DFT results

Within GAM, a neutral vacancy on the Sn sublattice in SnSi$_4$ in I$\bar{4}$m2, no. 119 (30-atom cell, Sn-rich) (remark: doubtful: it includes the strain energy of another functional's geometry) is found to have a formation energy of 2.72 eV. Within DFT-LDA, Fe$_3$Al in P6$_3$/mmc, no. 194 (remark: doubtful: it includes the strain energy of another functional's geometry) is found to have an E$_{form}$ of -0.13 eV atom⁻¹. In experiments on Fe3Al (Fm-3m), the formation enthalpy is -78 kJ/mol (assessed experimental data). Within r2SCAN meta-GGA, a neutral La vacancy (site 1 of 3) in La3LuO6 in Pm (30-atom cell, from the pure elements) is found to have a formation energy of 11.94 eV. Within DFT (PBEsol), a neutral vacancy on the W sublattice in WRh$_6$Sn in P4/mmm, no. 123 (32-atom cell, from the pure elements) is found to have a formation energy of 4.16 eV. Within PBEsol+DMFT, Zr$_7$TiSi$_4$ in Amm2, no. 38 is found to have a theoretical electronic band gap of 0.00 eV. FrVTe$_2$ in C2/c, no. 15 was studied in DFT (PBEsol), where its net spin moment equals 0.12 μB/atom. Within r2SCAN meta-GGA, V$_3$Mn$_2$Co in P4/mmm, no. 123 (remark: doubtful: it includes the strain energy of another functional's geometry) is found to have an E$_{form}$ of -0.14 eV atom⁻¹. A substitutional Pt impurity at the Ag site in Ru$_6$IrAg in P4/mmm, no. 123 (1 in 4) was studied in BLYP (remark: doubtful: it includes the strain energy of another functional's geometry), where its ΔE$_{sub}$ equals -1.96 eV.